Simulation summary

When tetragonal GaN (gallium mononitride) (P42/mnm, No. 136) is calculated with r2SCAN, the transverse wave speed cT in a polycrystalline solid is 3.909 km/s and the θD from elastic constants is 567.9 K. Measurements on GaN (P63mc) find a transverse speed of sound of 4.44 km/s (from the single-crystal elastic constants). Measurements on GaN (wurtzite, P63mc) find a Debye temperature of 600 K.

When orthorhombic ordered ZnS0.2Te0.8 (Imm2, No. 44) is calculated with PBEsol, the transverse wave speed cT in a polycrystalline solid is 2.144 km/s and the θD from elastic constants is 240.6 K.

When TiV2Mo (Immm) is calculated with PBEsol, the transverse wave speed cT in a polycrystalline solid is 2.882 km/s and the θD from elastic constants is 397.7 K.

When K2LiBi (Cmcm) is calculated with PBEsol, the transverse wave speed cT in a polycrystalline solid is 1.570 km/s and the θD from elastic constants is 156.7 K.

We ran PBEsol on Fe7Mn3PdNi3 (P4mm) (remark: doubtful) and found that its transverse wave speed cT in a polycrystalline solid is 3.628 km/s and its θD from elastic constants is 540.7 K.

We ran PET-OMAD-S (machine-learned potential) on triclinic AsCdGeP (P1, No. 1) and found that its transverse wave speed cT in a polycrystalline solid is 2.420 km/s and its θD from elastic constants is 281.0 K.

We ran PBEsol on monoclinic ordered GeSe0.25Te0.75 (Cm, No. 8) and found that its transverse wave speed cT in a polycrystalline solid is 2.313 km/s and its θD from elastic constants is 260.2 K.

We ran PET-OMat-S (machine-learned potential) on rhombohedral Co4NbTi (R3m, No. 160) and found that its transverse wave speed cT in a polycrystalline solid is 3.538 km/s and its θD from elastic constants is 506.0 K.

When NiAs-type ZrTe (P63/mmc) is calculated with r2SCAN, the transverse wave speed cT in a polycrystalline solid is 2.787 km/s and the θD from elastic constants is 318.9 K.

When tetragonal Fe2Ni9Pb (P4/mmm, No. 123) (using the Fe2Ni9Ge cell parameters) is calculated with r2SCAN, the transverse wave speed cT in a polycrystalline solid is 3.208 km/s and the θD from elastic constants is 481.6 K.

When orthorhombic HfNbSn2TaZr (Aem2, No. 39) is calculated with PET-OMAD-S (machine-learned potential), the transverse wave speed cT in a polycrystalline solid is 1.799 km/s and the θD from elastic constants is 220.6 K.

We ran PBEsol on orthorhombic CdCsMg3P3 (Pmm2, No. 25) (using the CsMg3CdAs3 cell parameters) and found that its transverse wave speed cT in a polycrystalline solid is 2.087 km/s and its θD from elastic constants is 231.2 K.